GW (G0W0 from PBE) predicts that orthorhombic GeO4Si (#65) (pressure: 2 GPa) has a calculated minimum direct band gap of 5.187 eV.
PET-OMat-S (machine-learned potential) gives rhombohedral BiGaPb6 (#166) a volume per atom of 31.1 Å³ per atom.
HSE06 gives trigonal Cd3SSeTe (#156) a calculated bandgap of 0.83 eV.
PET-OMat-S (machine-learned potential) predicts that CsCl-type MnPd (remark: not the ground state) has a volume per atom of 15.2 Å³ per atom. In the lab, it shows a volume of 15.63 Å³/atom (diffraction).